Calculated properties

Within PET-MAD-S 1.6 (machine-learned potential), AlB2N2P (I-4m2) (-3.6% uniaxial strain along [100]) is found to have a lattice thermal conductivity at 300 K, averaged over x, y and z of 69.99 W m⁻¹ K⁻¹, a lattice thermal conductivity perpendicular to the c axis at 300 K of 77.11 W m⁻¹ K⁻¹, a lattice contribution to the c-axis thermal conductivity at 300 K of 55.75 W m⁻¹ K⁻¹ and an orientation-averaged phonon thermal conductivity at 300 K for isotopically pure material of 72.53 W m⁻¹ K⁻¹.
In the lab, BN (F-43m) shows a thermal conductivity of 6 W/(cm K) (cubic, polycrystal). Within rev-vdW-DF2, BN (F-43m) is found to have a lattice thermal conductivity at 300 K, averaged over x, y and z of 818.5 W m⁻¹ K⁻¹ and an orientation-averaged phonon thermal conductivity at 300 K for isotopically pure material of 1732 W m⁻¹ K⁻¹.
Within PET-OMAD-S (machine-learned potential), otavite (CdCO3) is found to have a lattice thermal conductivity at 300 K, averaged over x, y and z of 3.945 W m⁻¹ K⁻¹, a lattice thermal conductivity perpendicular to the c axis at 300 K of 3.962 W m⁻¹ K⁻¹, a lattice contribution to the c-axis thermal conductivity at 300 K of 3.912 W m⁻¹ K⁻¹ and an orientation-averaged phonon thermal conductivity at 300 K for isotopically pure material of 3.988 W m⁻¹ K⁻¹.
Within PBEsol, zinc blende BeSe (F-43m) is found to have a lattice thermal conductivity at 300 K, averaged over x, y and z of 110.0 W m⁻¹ K⁻¹ and an orientation-averaged phonon thermal conductivity at 300 K for isotopically pure material of 268.5 W m⁻¹ K⁻¹.
Within PBEsol, zinc blende BeTe is found to have a lattice thermal conductivity at 300 K, averaged over x, y and z of 86.21 W m⁻¹ K⁻¹ and an orientation-averaged phonon thermal conductivity at 300 K for isotopically pure material of 178.2 W m⁻¹ K⁻¹.
delafossite ScCuO2 (R-3m) was studied in PBEsol (remark: doubtful), where its lattice thermal conductivity at 300 K, averaged over x, y and z equals 15.77 W m⁻¹ K⁻¹, its lattice contribution to the c-axis thermal conductivity at 300 K equals 16.54 W m⁻¹ K⁻¹ and its orientation-averaged phonon thermal conductivity at 300 K for isotopically pure material equals 15.96 W m⁻¹ K⁻¹.
Within PET-OMat-S (machine-learned potential), InAl2PAs2 (P3m1) (-2.25% [1-100] uniaxial strain) is found to have a lattice thermal conductivity at 300 K, averaged over x, y and z of 15.62 W m⁻¹ K⁻¹, a lattice thermal conductivity perpendicular to the c axis at 300 K of 18.75 W m⁻¹ K⁻¹, a lattice contribution to the c-axis thermal conductivity at 300 K of 9.347 W m⁻¹ K⁻¹ and an orientation-averaged phonon thermal conductivity at 300 K for isotopically pure material of 15.63 W m⁻¹ K⁻¹.
Measurements on Si (Fd-3m) find a thermal conductivity of 150 W/(m K) (diamond cubic, 300 K). Within PET-MAD-S 1.6 (machine-learned potential), Si is found to have a lattice thermal conductivity at 300 K, averaged over x, y and z of 159.6 W m⁻¹ K⁻¹ and an orientation-averaged phonon thermal conductivity at 300 K for isotopically pure material of 170.4 W m⁻¹ K⁻¹.
ScAlAs2 (P-4m2) was studied in PET-MAD-S 1.6 (machine-learned potential) (remark: doubtful), where its lattice thermal conductivity at 300 K, averaged over x, y and z equals 9.900 W m⁻¹ K⁻¹, its lattice thermal conductivity perpendicular to the c axis at 300 K equals 12.26 W m⁻¹ K⁻¹, its lattice contribution to the c-axis thermal conductivity at 300 K equals 5.176 W m⁻¹ K⁻¹ and its orientation-averaged phonon thermal conductivity at 300 K for isotopically pure material equals 9.900 W m⁻¹ K⁻¹.
Measurements on ZnS (cubic, F-43m) find a thermal conductivity of 27 W/(m K) (single crystal, undoped). Measurements on unstrained ZnS (F-43m) find a thermal conductivity of 27 W/(m K) (m-ZnS grade) and a thermal conductivity of 27 W/(m K) (300 K). zinc-blende ZnS (F-43m) (-0.5% uniaxial strain along [111]) was studied in PBEsol, where its lattice thermal conductivity at 300 K, averaged over x, y and z equals 41.22 W m⁻¹ K⁻¹, its lattice thermal conductivity perpendicular to the c axis at 300 K equals 41.68 W m⁻¹ K⁻¹, its lattice contribution to the c-axis thermal conductivity at 300 K equals 40.31 W m⁻¹ K⁻¹ and its orientation-averaged phonon thermal conductivity at 300 K for isotopically pure material equals 47.76 W m⁻¹ K⁻¹.
rock-salt BaS (Fm-3m) (at 1.5 GPa) was studied in PBEsol, where its lattice thermal conductivity at 300 K, averaged over x, y and z equals 8.377 W m⁻¹ K⁻¹ and its orientation-averaged phonon thermal conductivity at 300 K for isotopically pure material equals 8.441 W m⁻¹ K⁻¹.
Within PET-MAD-S 1.6 (machine-learned potential), loellingite FeAs2 (-3% [100] uniaxial strain) is found to have a lattice thermal conductivity at 300 K, averaged over x, y and z of 42.11 W m⁻¹ K⁻¹ and an orientation-averaged phonon thermal conductivity at 300 K for isotopically pure material of 42.48 W m⁻¹ K⁻¹.
Within PET-MAD-S 1.6 (machine-learned potential), rutile ZnF2 (P42/mnm) (at 3 GPa) is found to have a lattice thermal conductivity at 300 K, averaged over x, y and z of 5.864 W m⁻¹ K⁻¹, a lattice thermal conductivity perpendicular to the c axis at 300 K of 5.314 W m⁻¹ K⁻¹, a lattice contribution to the c-axis thermal conductivity at 300 K of 6.963 W m⁻¹ K⁻¹ and an orientation-averaged phonon thermal conductivity at 300 K for isotopically pure material of 5.910 W m⁻¹ K⁻¹.
Within PET-MAD-S 1.6 (machine-learned potential), In4P3As (P-4m2) is found to have a lattice thermal conductivity at 300 K, averaged over x, y and z of 36.21 W m⁻¹ K⁻¹, a lattice thermal conductivity perpendicular to the c axis at 300 K of 38.42 W m⁻¹ K⁻¹, a lattice contribution to the c-axis thermal conductivity at 300 K of 31.78 W m⁻¹ K⁻¹ and an orientation-averaged phonon thermal conductivity at 300 K for isotopically pure material of 36.32 W m⁻¹ K⁻¹.
Within PET-OMat-S (machine-learned potential), half-Heusler YNiBi (F-43m) is found to have a lattice thermal conductivity at 300 K, averaged over x, y and z of 6.820 W m⁻¹ K⁻¹ and an orientation-averaged phonon thermal conductivity at 300 K for isotopically pure material of 6.882 W m⁻¹ K⁻¹.
delafossite CuGaO2 (+1.2% [0001] uniaxial strain) was studied in PET-OMat-S+D3(BJ) (machine-learned potential), where its lattice thermal conductivity at 300 K, averaged over x, y and z equals 22.30 W m⁻¹ K⁻¹, its lattice thermal conductivity perpendicular to the c axis at 300 K equals 16.40 W m⁻¹ K⁻¹, its lattice contribution to the c-axis thermal conductivity at 300 K equals 34.10 W m⁻¹ K⁻¹ and its orientation-averaged phonon thermal conductivity at 300 K for isotopically pure material equals 22.64 W m⁻¹ K⁻¹.
Li8PbO6 (R-3) was studied in PET-MAD-S 1.6 (machine-learned potential), where its lattice thermal conductivity at 300 K, averaged over x, y and z equals 3.538 W m⁻¹ K⁻¹, its lattice thermal conductivity perpendicular to the c axis at 300 K equals 3.456 W m⁻¹ K⁻¹, its lattice contribution to the c-axis thermal conductivity at 300 K equals 3.700 W m⁻¹ K⁻¹ and its orientation-averaged phonon thermal conductivity at 300 K for isotopically pure material equals 3.544 W m⁻¹ K⁻¹.
LaScO3 (P-6m2) (at 3 GPa) was studied in PET-OMAD-S (machine-learned potential), where its lattice thermal conductivity at 300 K, averaged over x, y and z equals 8.556 W m⁻¹ K⁻¹, its lattice thermal conductivity perpendicular to the c axis at 300 K equals 5.771 W m⁻¹ K⁻¹, its lattice contribution to the c-axis thermal conductivity at 300 K equals 14.13 W m⁻¹ K⁻¹ and its orientation-averaged phonon thermal conductivity at 300 K for isotopically pure material equals 8.559 W m⁻¹ K⁻¹.
Experimentally, ZnO (P63mc) has a thermal conductivity of 60 W/(m K) (300 K), a thermal conductivity of 60 W/(m K) (wurtzite, in the basal plane) and a thermal conductivity of 54 W/(m K) (single crystal, along c, 300 K). wurtzite ZnO (P63mc) was studied in PET-MAD-S 1.6 (machine-learned potential), where its lattice thermal conductivity at 300 K, averaged over x, y and z equals 55.36 W m⁻¹ K⁻¹, its lattice thermal conductivity perpendicular to the c axis at 300 K equals 50.80 W m⁻¹ K⁻¹, its lattice contribution to the c-axis thermal conductivity at 300 K equals 64.47 W m⁻¹ K⁻¹ and its orientation-averaged phonon thermal conductivity at 300 K for isotopically pure material equals 62.18 W m⁻¹ K⁻¹.
RbCaAs (P4/nmm) was studied in PET-MAD-S 1.6 (machine-learned potential), where its lattice thermal conductivity at 300 K, averaged over x, y and z equals 1.578 W m⁻¹ K⁻¹, its lattice thermal conductivity perpendicular to the c axis at 300 K equals 1.929 W m⁻¹ K⁻¹, its lattice contribution to the c-axis thermal conductivity at 300 K equals 0.874 W m⁻¹ K⁻¹ and its orientation-averaged phonon thermal conductivity at 300 K for isotopically pure material equals 1.594 W m⁻¹ K⁻¹.
Within PET-MAD-S 1.6 (machine-learned potential), KScO2 (R-3m) is found to have a lattice thermal conductivity at 300 K, averaged over x, y and z of 9.511 W m⁻¹ K⁻¹, a lattice thermal conductivity perpendicular to the c axis at 300 K of 10.27 W m⁻¹ K⁻¹, a lattice contribution to the c-axis thermal conductivity at 300 K of 7.988 W m⁻¹ K⁻¹ and an orientation-averaged phonon thermal conductivity at 300 K for isotopically pure material of 9.577 W m⁻¹ K⁻¹.
antifluorite Na2Se (+1.5% [001] uniaxial strain) was studied in PET-OMAD-S (machine-learned potential), where its lattice thermal conductivity at 300 K, averaged over x, y and z equals 3.233 W m⁻¹ K⁻¹, its lattice thermal conductivity perpendicular to the c axis at 300 K equals 3.230 W m⁻¹ K⁻¹, its lattice contribution to the c-axis thermal conductivity at 300 K equals 3.240 W m⁻¹ K⁻¹ and its orientation-averaged phonon thermal conductivity at 300 K for isotopically pure material equals 3.261 W m⁻¹ K⁻¹.
Within PET-OMat-S (machine-learned potential), SrCa3O4 (Pm-3m) is found to have a lattice thermal conductivity at 300 K, averaged over x, y and z of 8.317 W m⁻¹ K⁻¹ and an orientation-averaged phonon thermal conductivity at 300 K for isotopically pure material of 8.366 W m⁻¹ K⁻¹.
ordered Ga0.25Sc0.25Al0.5N (R-3m) was studied in PBEsol, where its lattice thermal conductivity at 300 K, averaged over x, y and z equals 11.20 W m⁻¹ K⁻¹, its lattice thermal conductivity perpendicular to the c axis at 300 K equals 13.44 W m⁻¹ K⁻¹, its lattice contribution to the c-axis thermal conductivity at 300 K equals 6.726 W m⁻¹ K⁻¹ and its orientation-averaged phonon thermal conductivity at 300 K for isotopically pure material equals 11.24 W m⁻¹ K⁻¹.
Within PET-MAD-S 1.6 (machine-learned potential), ordered In0.5Al0.5P0.5As0.5 (P3m1) (+1.2% (0001) biaxial strain) is found to have a lattice thermal conductivity at 300 K, averaged over x, y and z of 34.52 W m⁻¹ K⁻¹, a lattice thermal conductivity perpendicular to the c axis at 300 K of 37.63 W m⁻¹ K⁻¹, a lattice contribution to the c-axis thermal conductivity at 300 K of 28.31 W m⁻¹ K⁻¹ and an orientation-averaged phonon thermal conductivity at 300 K for isotopically pure material of 34.60 W m⁻¹ K⁻¹.
In experiments on GaN (P63mc), the thermal conductivity is 2.3 W/(cm K), or 230 W/(m K) (wurtzite, 298 K), the thermal conductivity is 2 W/(cm K) (single crystal, 1e+18 carriers per cm³, in the basal plane, 298 K, n-type, laser flash) and the thermal conductivity is 200 W/(m K) (along c). Within PET-MAD-S 1.6 (machine-learned potential), GaN is found to have a lattice thermal conductivity at 300 K, averaged over x, y and z of 205.9 W m⁻¹ K⁻¹, a lattice thermal conductivity perpendicular to the c axis at 300 K of 207.3 W m⁻¹ K⁻¹, a lattice contribution to the c-axis thermal conductivity at 300 K of 203.0 W m⁻¹ K⁻¹ and an orientation-averaged phonon thermal conductivity at 300 K for isotopically pure material of 280.6 W m⁻¹ K⁻¹.
rock salt CaS (Fm-3m) (+1.6% (111) biaxial strain) was studied in PET-OMat-S (machine-learned potential), where its lattice thermal conductivity at 300 K, averaged over x, y and z equals 18.22 W m⁻¹ K⁻¹, its lattice thermal conductivity perpendicular to the c axis at 300 K equals 18.11 W m⁻¹ K⁻¹, its lattice contribution to the c-axis thermal conductivity at 300 K equals 18.44 W m⁻¹ K⁻¹ and its orientation-averaged phonon thermal conductivity at 300 K for isotopically pure material equals 19.30 W m⁻¹ K⁻¹.
LuBi2O4Br (P4/mmm) was studied in PET-OMat-S+D3(BJ) (machine-learned potential), where its lattice thermal conductivity at 300 K, averaged over x, y and z equals 6.255 W m⁻¹ K⁻¹, its lattice thermal conductivity perpendicular to the c axis at 300 K equals 8.829 W m⁻¹ K⁻¹, its lattice contribution to the c-axis thermal conductivity at 300 K equals 1.106 W m⁻¹ K⁻¹ and its orientation-averaged phonon thermal conductivity at 300 K for isotopically pure material equals 6.283 W m⁻¹ K⁻¹.
Within PET-MAD-S 1.6 (machine-learned potential), CaMg2As2 (P-3m1) is found to have a lattice thermal conductivity at 300 K, averaged over x, y and z of 6.945 W m⁻¹ K⁻¹, a lattice thermal conductivity perpendicular to the c axis at 300 K of 7.566 W m⁻¹ K⁻¹, a lattice contribution to the c-axis thermal conductivity at 300 K of 5.704 W m⁻¹ K⁻¹ and an orientation-averaged phonon thermal conductivity at 300 K for isotopically pure material of 7.039 W m⁻¹ K⁻¹.
Nowotny–Juza LiZnP was studied in PET-OMAD-S (machine-learned potential), where its lattice thermal conductivity at 300 K, averaged over x, y and z equals 9.301 W m⁻¹ K⁻¹ and its orientation-averaged phonon thermal conductivity at 300 K for isotopically pure material equals 9.495 W m⁻¹ K⁻¹.
As measured, unstrained AlN (P63mc) has a thermal conductivity of 260 W/(m K) (substrate ceramic), a thermal conductivity of 180 W/(m K) (substrate ceramic) and a thermal conductivity of 260 W/(m K) (ceramic, >99.8% purity). Within PBEsol, AlN (-1% (0001) biaxial strain) is found to have a lattice thermal conductivity at 300 K, averaged over x, y and z of 338.5 W m⁻¹ K⁻¹, a lattice thermal conductivity perpendicular to the c axis at 300 K of 349.8 W m⁻¹ K⁻¹, a lattice contribution to the c-axis thermal conductivity at 300 K of 316.0 W m⁻¹ K⁻¹ and an orientation-averaged phonon thermal conductivity at 300 K for isotopically pure material of 339.0 W m⁻¹ K⁻¹.
cristobalite-type BPO4 (I-4) (at 1.5 GPa) was studied in PET-OMat-S (machine-learned potential), where its lattice thermal conductivity at 300 K, averaged over x, y and z equals 52.60 W m⁻¹ K⁻¹, its lattice thermal conductivity perpendicular to the c axis at 300 K equals 55.22 W m⁻¹ K⁻¹, its lattice contribution to the c-axis thermal conductivity at 300 K equals 47.36 W m⁻¹ K⁻¹ and its orientation-averaged phonon thermal conductivity at 300 K for isotopically pure material equals 52.87 W m⁻¹ K⁻¹.